crystal  space group  measured  functional  ΔH$_{f}$ [eV per atom]
γ-copper(I) bromide  -  formation enthalpy = -105.02 kJ/mol, or -0.54423 eV/atom (298 K)  r2SCAN  -0.33
Zn2GeO4  R-3  -  r2SCAN+D4  -1.77
YB6  Pm-3m  -  BEEF-vdW  -0.40
Na2Te  Fm-3m  formation enthalpy = -84 kcal/mol, or -1.21 eV/atom (298 K)  B3LYP  -1.18
Gd$_{2}$O$_{3}$ (gadolinium oxide)  No. 206  formation enthalpy = -434 kcal/mol, or -3.764 eV/atom (298 K)  r2SCAN+D3  -3.76
Bi4Ge3O12  I-43d  -  r2SCAN  -1.60
vanadium germanide V$_{5}$Ge$_{3}$  No. 140  formation enthalpy = -331.8 kJ/mol (tetragonal, 298 K)  rVV10  -0.28
K$_{4}$Ge(P$_{2}$S$_{6}$)$_{2}$  No. 15  -  optB86b-vdW  -0.71
Na$_{2}$Ti$_{2}$As$_{2}$O  No. 139  -  r2SCAN  -1.44
alpha-sodium molybdate  -  formation enthalpy = -1534.3 kJ/mol (cubic, 298 K)  revPBE+D3  -2.04
CrB-type NbB  Cmcm  -  optB88-vdW  -0.75
Cs$_{2}$W$_{3}$O$_{9}$(TeO$_{3}$)  No. 173  -  LDA  -2.32
chalcopyrite copper gallium diselenide  No. 122  formation enthalpy = -316.6 kJ/mol, or -0.8203 eV/atom  PBE  -0.48
eitelite Na$_{2}$Mg(CO$_{3}$)$_{2}$  -  -  r2SCAN+D3  -2.07
orthorhombic calcium metagermanate perovskite  -  CaGeO3 (P-1): formation enthalpy = -2.66 eV/atom (298 K, thermochemical tables)  r2SCAN+rVV10  -2.55
hexagonal perovskite Ba$_{5}$Ta$_{4}$O$_{15}$  -  -  PBE  -3.02
BaH$_{2}$ (barium hydride)  No. 62  formation enthalpy = -40.9 kcal/mol (298 K)  optB86b-vdW  -0.61
alpha-calcium tetraborate  -  formation enthalpy = -3360.3 kJ/mol (single crystal, 298 K)  optB86b-vdW  -2.75
Pd2HfIn  Fm-3m  -  rev-vdW-DF2  -0.69
scheelite-type zirconium germanate  -  -  LAK  -2.82
Gd-In compound GdIn$_{3}$  No. 221  -  vdW-DF-cx  -0.49
Bi2Ga4O9  Pbam  -  B3LYP  -1.75
Pt-Cu compound PtCu$_{3}$  No. 221  formation enthalpy = -43.2 kJ/mol, or -0.112 eV per atom  HSEsol  -0.17
silver cadmium gallium sulfide AgCd$_{2}$GaS$_{4}$  No. 31  -  rVV10  -0.59
TiCoSn  F-43m  -  MACE-MPA-0 (a learned potential that was trained on PBE), at its own relaxed structure and not DFT's  -0.34
K$_{2}$EuSiSe$_{5}$  No. 14  -  PBE0  -1.23
OsSe$_{2}$ (osmium diselenide)  No. 205  formation enthalpy = -120.1 kJ/mol (298.15 K)  r2SCAN  -0.27
celestine (strontium sulfate)  -  formation enthalpy = -1444.7 kJ/mol (298 K)  MS2  -2.28
skutterudite CeRu4P12  -  -  vdW-DF3-opt2  -0.72
D022 NbAl3  I4/mmm  -  PBEsol  -0.43
CuAl2-type iron digermanide  -  -  BEEF-vdW  0.00
Ca$_{3}$Al$_{2}$Si$_{3}$O$_{12}$  No. 230  formation enthalpy = -6636.5 kJ/mol (grossular, 298 K, derived from experimental results)  optB88-vdW  -3.32